Calculated properties

According to r2SCAN, a disordered solid solution of Fe0.5Sn0.5Pt3 [Pm-3m, #221] has an E_form of -0.3 eV atom⁻¹.

According to HSE06, a disordered solid solution of B0.967Ga0.033P [P63mc, #186] has a separation between the VBM and the conduction-band M valley of 1.87 eV.

According to r2SCAN, the (10-1) surface of Au2InGa [P21/m] (ending in Au over In) has a workfunction of 4.2 eV.

According to r2SCAN with HSE06 band edges, the H(i) defect in ordered Mg0.75Hg0.25O [Cmmm, #65] (in equilibrium with the host's decomposition products) (remark: further charges may be stable) has a midgap formation energy of 1.43 eV.

At the HSE06 level, the O(i) defect in MgSn2O3 [Pnma, #62] (remark: further charges may be stable) shows a charge-state transition level (0/-2) referenced to the VBM of 1.28 eV and a charge-state transition level (0/-2) under the CBM of 0.34 eV.

At the r2SCAN level, the NiAs-type FeSb (10-10) surface [P63/mmc, #194] (Sb termination above 2 Fe) shows a scalar surface stress ½ Tr f (positive if tensile) of -0.7 N/m.

At the r2SCAN level, the Ir3B2 (001) surface [Imma, #74] (2 Ir termination above B) shows a workfunction of 5.5 eV.

According to r2SCAN, the Sr2MgMoO6 (100) surface [I4/m, #87] (O termination above O, from the bulk band edges) has an ionization energy of 6.4 eV.

According to r2SCAN, the dilute O(B) defect in Mn3B4 [Immm, #71] has a heat of solution ΔH_sol at the solubility limit of 5.55 eV and a solute misfit volume of 4.2 Å³ per solute atom.

According to r2SCAN, the MnIn4SnS8 (10-11) surface [R3m, #160] (In termination above Sn) has a workfunction of 4.2 eV.

At the HSE06 level, the Ba(Cs) defect in CsTmZnTe3 [Cmcm, #63] (remark: further charges may be stable; 4f levels left out) shows a charge-state transition level (+1/-1) referenced to the VBM of 1.97 eV and a charge-state transition level (+1/-1) under the CBM of 0.11 eV.

According to HSE06, the rutile TiO2 (100) surface (O termination above Ti, from the bulk band edges) has an ionization energy of 8.5 eV. In the lab, TiO2 (P42/mnm) shows an ionisation energy of 7.36 eV (single crystal, (001) face, photoelectron spectroscopy).

At the r2SCAN with HSE06 band edges level, the Ge(Mg) defect in Mg2GeO4 [Fd-3m, #227] (remark: further charges may be stable) shows a charge-state transition level (+2/0) referenced to the VBM of 3.99 eV and a charge-state transition level (+2/0) under the CBM of 1.23 eV.

According to r2SCAN+U, the GdTi2O5 (101) surface [Pbam, #55] (Ti termination above GdO2, pattern: 2 of 2 that end so, from the bulk band edges) has an electron affinity χ of 2.4 eV.

At the r2SCAN level, the cubic YOF (110) surface [F-43m, #216] (a half-occupied layer of YOF termination above YOF) shows a specific surface energy of 1.0 J/m^2.

According to r2SCAN, the (11-20) surface of Ba12Cl5F19 [P-62m] (ending in Cl2F over 2 F and, on the other side, ending in 2 F over 2 Cl) has a γ_avg of 0.41 J/m^2, a position of filled surface states above the valence band edge of 0.61 eV, a surface LUMO depth below the bulk conduction band minimum of 0.24 eV and a directionally averaged mean tensile surface stress f of 0.8 N/m.

According to r2SCAN, the Sr2MgReO6 (20-1) surface [C2/m, #12] (SrO2 termination above O) has a workfunction of 2.9 eV.

According to r2SCAN+rVV10, the SrRhPdBi2 (100) surface [P21/m, #11] (Bi termination above SrPdBi) has a specific surface energy of 0.8 J/m^2.

According to HSE06, the (0001) surface of LaInPO [R-3m] (ending in O over La, from the bulk band edges) has an ionization energy of 3.7 eV.

At the r2SCAN with HSE06 band edges level, the V(N) defect in YSc2N3 [P-3m1, #164] (on the 1b lattice site at 0, 0, 0.5) (remark: further charges may be stable; Its formation energy is below zero at every Fermi level, so either the crystal takes up this defect in bulk, or a competing phase that would limit it isn't listed) shows an unpaired-spin count for q = +3 of 0.00 and an unpaired-spin count for q = +2 of 1.

At the r2SCAN level, beta-Sn2P2O7 shows an energy above the ground-state hull of 0.0 meV/atom, a cohesive energy per atom of 5.08 eV atom⁻¹, a theoretical density of 3.95 g/cc and a SOC-corrected formation energy of -2.055 eV atom⁻¹. When Sn2P2O7 (phase not stated) is measured, the density is 4.009 g/cm³ (amorphous powder).

At the HSE06 level, a Ga(i)-B(Ga) pair in wurtzite GaN shows a binding energy of the complex ((B(Ga)-Ga(i)) (q = +1) from B(Ga) (q = 0) + Ga(i) (q = +1), positive = bound) of 3.51 eV and a binding energy of the complex ((B(Ga)-Ga(i)) (q = 0) from B(Ga) (q = 0) + Ga(i) (q = +1) + e⁻, positive = bound) of 3.66 eV.

At the r2SCAN+rVV10 level, the neutral V(Se) defect in ordered SiSe0.5S1.5 [Cm, #8] (Se-rich) shows an energy of formation with atoms fixed at their unrelaxed positions of 3.22 eV and a ΔM_net of 0.0 Bohr magnetons.

At the r2SCAN level, Sn on Zn's site next to a vacancy of O in wurtzite ZnO [P63mc] (remark: Sn_Zn–v_O(+4) may not be converged) shows a metastable charge-state transition level (+4/+3) referenced to the VBM of -0.66 eV.